HfSi3O8 (space group Cmmm) by revTPSS -> calculated smallest direct gap 3.432 eV
B2NP (space group Cmm2), at 4 GPa by PBEsol0 -> calculated smallest direct gap 2.235 eV
rhombohedral AlScN2 (space group R-3m, rhombohedral), +3% uniaxial strain along [11-20] by GW (G₀W₀@PBE) -> calculated smallest direct gap 3.838 eV
tetragonal titanium(IV) oxide (TiO2) (space group P4_2/nmc, tetragonal), on the lattice of ZrO2 by DFT (LDA) -> calculated smallest direct gap 1.952 eV [experimental value: unstrained TiO2 (anatase, I41/amd): smallest direct gap 3.5 eV]
RbKSn2O3 (space group R-3m) by GW (G₀W₀@PBE) -> calculated smallest direct gap 1.629 eV
LiF (space group Fm-3m), at 10 GPa by GW (G₀W₀@PBE) -> calculated smallest direct gap 14.88 eV [experimental value: LiF (rock-salt, Fm-3m) at ambient pressure: band gap 14.0 eV (approximate)]
trigonal Ga4TeSe2S (space group P3m1, trigonal) by HSE06@PBE -> calculated smallest direct gap 0.937 eV
monoclinic Al8Te3Se3S2 (space group Pm, monoclinic), on the lattice of Ga8Te3Se3S2 by DFT (LDA) -> calculated smallest direct gap 0.505 eV
orthorhombic plumbous bromide (PbBr2) (space group Cmce, orthorhombic), +0.5% biaxial strain in the (001) plane by hybrid DFT (HSE06) -> calculated smallest direct gap 3.310 eV [experimental value: unstrained PbBr2 (Pnma): band gap 4.1 eV (8 K, two-photon excitation spectroscopy)]
layered lithium niobite by HSE06@PBE -> calculated smallest direct gap 2.380 eV
LaNbO4 (space group P-4m2) by revPBE -> calculated smallest direct gap 2.092 eV [experimental value: LaNbO4 (monoclinic fergusonite, C2/c): band gap 4.35 eV (powder, UV-vis diffuse reflectance)]
orthorhombic PbSnSTe (space group Pmn2_1, orthorhombic), -1% biaxial strain in the (010) plane by GW (G₀W₀@PBE) -> calculated smallest direct gap 0.798 eV